{"formula": "YAgSn", "sg": "F-43m", "xc": "rev-vdW-DF2", "volume [Å3/atom]": 25}
{"formula": "LaHfPt2Ge2", "sg": "P-3m1", "xc": "SevenNet-l3i5 (machine-learned potential)", "volume [Å3/atom]": 20}
{"formula": "ZrNiAuAl", "sg": "P-3m1", "xc": "HSE12s+SOC", "volume [Å3/atom]": 16}
{"formula": "Co2Al2Ge", "sg": "C2/m", "xc": "GGA-PBEsol", "volume [Å3/atom]": 13}
{"formula": "SrCo2Ge2", "sg": "I4/mmm", "xc": "HSE06", "volume [Å3/atom]": 17}
{"formula": "SrPdF6", "sg": "Fm-3m", "xc": "SevenNet-l3i5 (machine-learned potential)", "volume [Å3/atom]": 20}
{"formula": "2H-tungsten disulphide", "sg": "P63/mmc", "xc": "r2SCAN+D3(BJ)", "volume [Å3/atom]": 18, "experimental value": "volume = 17.68 Å³/atom (diffraction)"}
{"formula": "Ti4NiAg", "sg": "P4/mmm", "xc": "PET-OMat-S (machine-learned potential)", "volume [Å3/atom]": 16}
{"formula": "SrY2Ag2Au", "sg": "I4mm", "xc": "MS-B86bl", "volume [Å3/atom]": 25}
{"formula": "ZnFeSb", "sg": "P4/nmm", "xc": "GGA-PBEsol", "volume [Å3/atom]": 16}
{"formula": "Hf2Co", "sg": "I4/mcm", "xc": "r2SCAN+SOC", "volume [Å3/atom]": 18}
{"formula": "Sc2PBi", "sg": "P63/mmc", "case": "at 1.5 GPa", "xc": "GGA-PBEsol", "volume [Å3/atom]": 21}
{"formula": "InGaBSb3", "sg": "Cc", "xc": "r²SCAN", "volume [Å3/atom]": 26}
{"formula": "TiRhAl2", "sg": "P4/mmm", "xc": "GGA-PBEsol", "volume [Å3/atom]": 15}
{"formula": "LiNbRhTl", "sg": "F-43m", "xc": "PET-MAD-S 1.6+D3(BJ) (machine-learned potential)", "volume [Å3/atom]": 16}
{"formula": "Zn4HgO5", "sg": "I4/m", "xc": "MACE-MPA-0 (machine-learned potential)", "volume [Å3/atom]": 11}